Calculated properties

## Y2ScGaN4 (R3m), on the lattice of Y2ScInN4
DFT (r2SCAN) results
computed min. direct gap: 1.838 eV

## Sn7ZnO8 (Cm), +2% uniaxial strain along [100]
DFT (LDA) results
computed min. direct gap: 0.469 eV

## Li2TiO3 (C2/c)
DFT (r2SCAN) results
computed min. direct gap: 3.017 eV

## TiPtSi (F-43m), on the lattice of HfPtSi
GW (G₀W₀@PBE) results
computed min. direct gap: 2.146 eV

## Pb2SnSe4 (Ama2), on the lattice of Pb2SnS4
DFT (r2SCAN) results
computed min. direct gap: 1.413 eV

## Al5GaAs6 (P31m)
HSE06@PBE results
computed min. direct gap: 2.196 eV

## CdIn2Se4 (Aem2), on the lattice of ZnIn2Se4
HSE06@PBE results
computed min. direct gap: 1.435 eV
measured: unstrained CdIn2Se4 (P-42m): smallest direct gap 1.72 eV (photocurrent spectral response in a photoelectrochemical cell)

## HfZrO4 (P-4m2), at 12 GPa
HSE06@PBE results
computed min. direct gap: 6.455 eV